Simulation summary

| Compound | Space group | lab value | Theory | Result |
|---|---|---|---|---|
| YOs2Si2 | I4/mmm | - | r2SCAN+rVV10 | magnetic moment 0.00 μB per atom |
| BiBr2Cl | Pnma | - | r2SCAN+rVV10 | density-of-states mass of the electrons 1.64 mₑ; electron mass in the lightest direction 0.41 mₑ; electron mass in the heaviest direction 1.28 mₑ; electrons' distance to the next band at their edge 0.15 eV; density-of-states mass of the holes 2.99 mₑ; hole mass in the lightest direction 1.58 mₑ |
| ε-dititanium nitride | P4₂/mnm, no. 136 | formation enthalpy = -397.4 kJ/mol (handbook value quoted as experimental) | r2SCAN | formation energy -1.46 eV per atom |
| Ag2GeWO6 | R3 | - | DD-r2SCANH with spin-orbit coupling | calculated band gap 3.05 eV |